- hexagonal intermetallic Cu3Sn in P63/mmc, hexagonal: DFT (r2SCAN) elastic constant (C11) 161 GPa, elastic constant (C12) 94.5 GPa, elastic constant (C13) 100 GPa, elastic constant (C33) 211 GPa, elastic constant (C44) 57.2 GPa
- tetragonal intermetallic SrAg2Zn2 in I4/mmm, tetragonal: DFT (r2SCAN) calculated band gap 0.00 eV
- AcMgAgP2 in P3m1: DFT (r2SCAN) mean electron mass 0.62 m_e
- monoclinic Cd5B3O9F in Cm, monoclinic: DFT (r2SCAN) distance to the next valence band 0.02 eV
- monoclinic Sc6Bi5Sb (scandium bismuth antimonide) in C2/m, monoclinic: r2SCAN+rVV10 nearest neighbours (Sc–Sb) 2.94 Å, nearest neighbours (Sc–Bi) 2.98 Å
- hexagonal intermetallic MgZr6Bi2 in P-62m, hexagonal: DFT (r2SCAN) reflectance (450 nm) 44 %, reflectance (550 nm) 49 %, reflectance (633 nm) 54 %, reflectance (650 nm) 54 %
- C12H16CoN2O6 in C2/c: hybrid DFT (HSE06) calculated least direct gap 4.09 eV
- hexagonal V2GaC (vanadium gallium carbide) in P63/mmc, hexagonal: DFT (r2SCAN) shear modulus 132 GPa, Young's modulus 321 GPa, Poisson ratio 0.22, density 6.48 g/cm³, hydrostatic bulk modulus 189 GPa, universal anisotropy index 0.18; vs lab value: density 6.39 g/cm³ (theoretical density from lattice parameters)
- orthorhombic Cs2KYAs2 (cesium potassium yttrium arsenide) in Ibam, orthorhombic: r2SCAN+rVV10 distance to the next valence band 0.14 eV
- orthorhombic intermetallic Nb4Mo3Ru in Pmmm, orthorhombic: DFT (r2SCAN) shear modulus 94.5 GPa, Young's modulus 249 GPa, Poisson ratio 0.32, density 9.59 g/cm³, hydrostatic bulk modulus 231 GPa, universal anisotropy index 0.51
- Y2CrTcSi2C in Cm: DFT (r2SCAN) energy of formation -0.67 eV/atom
- orthorhombic AgF2 (silver fluoride) in Pbcn, orthorhombic: r2SCAN+rVV10 mean Bader basin volume (Ag) 14.4 Å³, mean Bader basin volume (F) 12.2 Å³
- triclinic Sr2BiV3O11 (strontium bismuth vanadium oxide) in P-1, triclinic: DFT (r2SCAN) mean electron mass 4.90 m_e
- hexagonal intermetallic YNi2 in P6/mmm, hexagonal: DFT (r2SCAN) volume 17.1 Å³/atom; vs lab value: YNi2 (Fd-3m): volume 15.36 Å³/atom (diffraction)
- La2Ni9Zn in Cmmm: DFT (r2SCAN) quadrupole coupling size (Zn) 21.3 MHz, highest NQR line (Zn) 5.81 MHz
- tetragonal YCoIrB2 (yttrium cobalt iridium boride) in I-4m2, tetragonal: DFT (r2SCAN) electrons per atom (filled shells, B 2p) 2.5, band centre from the Fermi level (filled shells, B 2p) -3.95 eV